crystal	symmetry	lab value	functional	result
L12 ScPt$_{3}$	-	volume = 15.45 Å³/atom (diffraction)	LDA	volume per atom 15.1 Å^3/atom
Pb3HfSn2O9	P4/mmm	-	PBEsol	average electron effective mass 0.34 m_e